{"formula": "ordered Zr₁.₅Ti₀.₅BiSb", "sg": "#156", "xc": "r2SCAN", "cell volume per atom [Å³ per atom]": 25}
{"formula": "MgCu2SnSe4", "sg": "I-4", "case": "+4.5% shear strain between [110] and [001]", "xc": "HSE06", "calculated direct band gap [eV]": 0.885}
{"formula": "Sc2AsSe", "sg": "P4/mmm", "xc": "PBEsol", "Debye characteristic temperature from elastic data [K]": 413.4}
{"formula": "GaPt₂Zn", "sg": "#139", "xc": "PBEsol", "remark": "without LO-TO splitting", "top zone-centre optical mode [cm^-1]": 191}
{"formula": "V2SiO5", "sg": "I41/amd", "xc": "PBEsol", "lowest q = 0 optical phonon frequency ν_opt (minus sign if imaginary) [cm^-1]": 120.2}
{"formula": "NOTa", "sg": "#109", "case": "ε_biax = +1.5% in the (001) plane, all other strains zero", "xc": "B3LYP", "calculated direct band gap [eV]": 2.922, "experiment": "unstrained NOTa (C2/m): smallest direct gap = 2.59 eV (powder, optical)"}
{"formula": "BaNNa", "sg": "#107", "xc": "PBEsol", "remark": "doubtful: the gap is so narrow that the bands may be inverted", "reciprocal of the direction-averaged inverse hole effective mass [m_e]": 0.505}
{"formula": "Al₂Ga₅P₃Sb₄", "sg": "#160", "case": "at 1.5 gigapascals", "xc": "PBEsol", "lowest q = 0 optical phonon frequency ν_opt (minus sign if imaginary) [cm^-1]": 28.55}
{"formula": "In₂O₇Ti₂", "sg": "#12", "xc": "N12", "remark": "doubtful", "reciprocal of the direction-averaged inverse hole effective mass [m_e]": 1.553}
{"formula": "AuPdZn₁₀", "sg": "#12", "xc": "r2SCAN", "density [g/cm^3]": 9.321, "mean NN distance [angstrom]": 2.649, "a [angstrom]": 7.775, "length of lattice vector b [angstrom]": 7.343, "c lattice constant [angstrom]": 6.279, "angle between the a and c axes of the conventional cell [°]": 107.9}
{"formula": "4H-stannic sulfide", "case": "ε_biax = +2% in the (0001) plane, all other strains zero", "xc": "DD-r2SCANH", "calculated direct band gap [eV]": 2.628, "experiment": "unstrained SnS2 (CdI2 type, P-3m1): smallest direct gap = 2.88 eV (single crystal, forbidden direct transitions, optical absorption)"}
{"formula": "PtRhRuV", "sg": "#47", "xc": "LDA", "density of electronic states g(E) within roughly 0.2 eV on either side of the Fermi level [states/eV per atom]": 0.601, "Fermi velocity averaged over the Fermi surface [10⁵ m/s]": 4.628}